Computed values

We ran r2SCANh on L10 FePt in #123 and found that its magnetic moment is 1.8 μ_B/atom. Measurements on FePt (P4/mmm) find a net moment of 1.7 μB/atom.

We ran vdW-DF2 on Heusler Ni2HfGa and found that its magnetic moment is 0.0 μ_B/atom.